Simulation summary

DFT-PBEsol predicts that InK3I4 (I4/mmm) (+3% [100] uniaxial strain, lateral dimensions fixed) (remark: without LO-TO splitting) has a maximum zone-center phonon frequency (no LO-TO splitting) of 112 cm^-1.
DFT-r2SCAN gives Ga2ScYN4 (P4mm) (remark: without LO-TO splitting) a maximum zone-center phonon frequency (no LO-TO splitting) of 797 cm^-1.
SG4 gives ScAu4 (I4/m) (remark: without LO-TO splitting) a maximum zone-center phonon frequency (no LO-TO splitting) of 226 cm^-1.
DFT-PBEsol gives Ag3As11 (Cm) (+2% (001) biaxial strain) (remark: without LO-TO splitting) a maximum zone-center phonon frequency (no LO-TO splitting) of 264 cm^-1.
DFT-r2SCAN gives Ga3PSb2 (P3m1) (remark: without LO-TO splitting) a maximum zone-center phonon frequency (no LO-TO splitting) of 345 cm^-1.
DFT (LDA) gives GaAl2PSb2 (P3m1) (remark: without LO-TO splitting) a maximum zone-center phonon frequency (no LO-TO splitting) of 417 cm^-1.
DFT-PBEsol gives AgRbCsSb (Ama2) (+1.5% (001) biaxial strain) (remark: without LO-TO splitting) a maximum zone-center phonon frequency (no LO-TO splitting) of 188 cm^-1.
DFT-PBEsol predicts that Zn4S3Se (Amm2) (remark: without LO-TO splitting) has a maximum zone-center phonon frequency (no LO-TO splitting) of 322 cm^-1.
DFT-PBEsol predicts that nickel monosilicide (P4/nmm) (at the lattice parameters of PdSi) (remark: without LO-TO splitting) has a maximum zone-center phonon frequency (no LO-TO splitting) of 281 cm^-1. Measurements on NiSi (Pnma) find a highest zone-centre phonon of 398 cm⁻¹ (film, Raman scattering at room temperature).
PET-MAD-S 1.6 (machine-learned potential) gives Nb7Ta2 (C2/m) ((100) in-plane biaxial strain of +2%, no out-of-plane cell relaxation) (remark: without LO-TO splitting) a maximum zone-center phonon frequency (no LO-TO splitting) of 167 cm^-1.
DFT-r2SCAN predicts that InZnY2 (Fm-3m) (remark: without LO-TO splitting) has a maximum zone-center phonon frequency (no LO-TO splitting) of 154 cm^-1.
SevenNet-0 (machine-learned potential) predicts that SnCsCO3F (P-6m2) (remark: without LO-TO splitting) has a maximum zone-center phonon frequency (no LO-TO splitting) of 1389 cm^-1.
PET-OMAD-S (machine-learned potential) predicts that NbWTa2 (F-43m) (remark: without LO-TO splitting) has a maximum zone-center phonon frequency (no LO-TO splitting) of 208 cm^-1.
DFT-PBEsol predicts that HgZnAg8Ca2 (P-6m2) (remark: without LO-TO splitting) has a maximum zone-center phonon frequency (no LO-TO splitting) of 234 cm^-1.
DFT-PBEsol gives LaRu2Ga2 (I4/mmm) (remark: without LO-TO splitting) a maximum zone-center phonon frequency (no LO-TO splitting) of 266 cm^-1.
DFT-r2SCAN predicts that In6Ir (P4/mmm) (-1.5% (110) biaxial strain) (remark: without LO-TO splitting) has a maximum zone-center phonon frequency (no LO-TO splitting) of 164 cm^-1.